Computed values

Compound  Symmetry  Case  Method  Remark  Result  expt.
Mo3VS8  Imm2, no. 44  W substitutional on Mo (site 2 of 2), on 1 of 6 sublattice sites  PBE+D3(BJ)  -  substitution energy 0.1 eV  -
NiMoP2  P6_3/mmc, no. 194  neutral Ni-on-Mo antisite defect, 32-atom supercell  DFT (PBE)  -  density of states within about 0.4 eV of the Fermi level 0.387 states/eV per atom  -
MoTaS2Se2  P-6m2, no. 187  neutral Ta-on-Mo antisite defect, 24-atom supercell  PBE+D3(BJ)  -  mean outward shift of the defect site's first shell of neighbours 0.031 Å; largest shift of a host atom 0.031 Å  -
Pt5TlSi  P4/mmm, no. 123  with +2.25% equibiaxial strain parallel to (001) in the ordered crystal's frame  DFT (PBE)  doubtful  density of states within about 0.4 eV of the Fermi level 0.459 states/eV per atom  -
MoSi2-type AlAu2(001) surface  I4/mmm, no. 139  4.4-Å-thick slab  PET-OMAD-S (machine-learned potential)  -  surface energy 1.3 J/m²  -
MgZnTe2  R3m  (11-20) surface, 8.8 Å film  MS2  -  calculated smallest direct gap 2.440 eV  -
iridium(111) surface  -  6.7-Å-thick slab  MEAM (force field)  -  surface energy 2.8 J/m²  -
L10 CoPt  P4/mmm  (110) surface, 9.4 Å film  DFT (PBE)  -  density of states within about 0.2 eV of the Fermi level 1.322 states/eV per atom; spin polarisation near the Fermi level -69.38 %; largest spin moment on one atom 2.000 μB  -
CdCl2-type nickel(II) chloride  -  freestanding sheet, 1L  DFT-LDA  -  cleavage energy 0.2 J/m²  -
HfMoO5  Pm, no. 6  -  DFT (PBEsol)  -  volume 13 Å³ per atom  -
AgGaSeS  P-4, no. 81  Hg substitutional on Ga (next to 4 S), on 1 of 8 sublattice sites  DFT (PBEsol)  -  calculated widest gap near the Fermi level 0.477 eV; calculated gap between filled and empty levels 0.000 eV  AgGaSeS (alloy, I-42d): band gap 2.33 eV (nanostructure, UV-vis absorption edge extrapolation)
WGeSi(100) surface  C2/m, no. 12  12.4-Å-thick slab  DFT (PBEsol)  -  surface energy 2.2 J/m²  -
MoSSe  Cm, no. 8  freestanding sheet, 1L  r²SCAN+D3(BJ)  -  mean distance to the nearest neighbour 2.441 Å; height between the outermost atoms 3.420 Å; lattice constant a 3.236 Å; lattice constant b 5.595 Å  -
ordered Hf0.5Zr0.5N  P-1, no. 2  Pb substitutional on Zr, on 1 of 8 sublattice sites  DFT (PBE)  -  density of states within about 0.4 eV of the Fermi level 0.299 states/eV per atom  -
Ti2VFe3  P-3m1, no. 164  -  PET-OMat-S (machine-learned potential)  -  shear modulus (Hill average) 73.26 GPa; Young's modulus (Hill average) 194.6 GPa; highest zone-centre vibration of the computed cell 289.7 cm⁻¹; energy of mixing from TiFe and VFe in the Pm-3m structure 4.459 meV/atom; Poisson's ratio (Hill average) 0.328; longitudinal speed of sound in a polycrystal 6.421 km/s  -
Si2CGe  P6_3mc, no. 186  neutral Si-on-C antisite defect, 32-atom supercell  DFT (PBEsol)  -  density of states within about 0.4 eV of the Fermi level 0.187 states/eV per atom  -
KInTe2(101) surface  I4/mcm, no. 140  5.5-Å-thick slab  DFT (PBE)  -  ionization energy 4.2 eV  -
titanium(IV) sulfide  P-3m1, no. 164  freestanding sheet, 1L  r²SCAN+rVV10  -  cleavage energy 0.3 J/m²  -
Sc2AuGaTe5  P3m1, no. 156  -  rev-vdW-DF2  -  density of states within about 0.4 eV of the Fermi level 0.420 states/eV per atom  -
PtPdSe2S2  P-1, no. 2  neutral S-on-Se antisite defect (next to 2 Pd and 1 Se), 24-atom cell, chemical potentials of the pure elements  rev-vdW-DF2  -  formation energy -0.2 eV  -
InGaAl2N4  Cm  (010) surface, 6.5 Å film  PBE0@PBE  -  electron affinity 3.3 eV  -
TaB  Fm-3m  neutral O interstitial, 32-atom cell, Ta-rich  SevenNet-0 (machine-learned potential)  -  formation energy -0.9 eV  -
titanium aluminide(11-20) surface  P-6m2, no. 187  7.1-Å-thick slab  DFT (PBEsol)  -  work function 3.4 eV  -
SrAu5  P6/mmm, no. 191  -  revPBE  -  density of states within about 0.4 eV of the Fermi level 0.357 states/eV per atom  -
ordered Hf0.5Zr0.5(11-20) surface  P-6m2, no. 187  9.5-Å-thick slab  DFT (PBEsol)  doubtful  density of states within about 0.2 eV of the Fermi level 0.902 states/eV per atom  -
MoGeSi(110) surface  I4mm, no. 107  4.6-Å-thick slab  PBEsol+SOC  -  work function 4.4 eV  -
PtMn  P4/mmm, no. 123  Fe substitutional on Pt, on 1 of 16 sublattice sites  DFT (PBEsol)  not the ground state  density of states within about 0.4 eV of the Fermi level 0.713 states/eV per atom; spin polarisation near the Fermi level -0.69 %; net spin moment of the cell 69.6 μB; largest spin moment on one atom 3.721 μB  -
ordered MoS1.5Se0.5  Pm, no. 6  freestanding sheet, 2-layer  HSE06@PBE  doubtful  ionization energy 5.9 eV  -
dibarium nitride(11-20) surface  R-3m, no. 166  8.1-Å-thick slab  DFT (PBE)  -  work function 1.9 eV  -
YLuTa2O8  P2, no. 3  neutral Li interstitial, 24-atom cell, chemical potentials of the pure elements  MACE-MPA-0+D3(BJ) (machine-learned potential)  -  formation energy 0.0 eV  -
AuAg  P-6m2, no. 187  neutral Au self-interstitial, 36-atom host supercell, Ag-rich regime  DFT (PBEsol)  doubtful: it includes the strain energy of another functional's geometry  formation energy 3.0 eV  -
indium(III) phosphide(110) surface  -  6.2-Å-thick slab  r2SCAN meta-GGA  -  ionization energy 5.4 eV  ionisation energy 5.77 eV (single crystal, (110) face, 1x1 surface)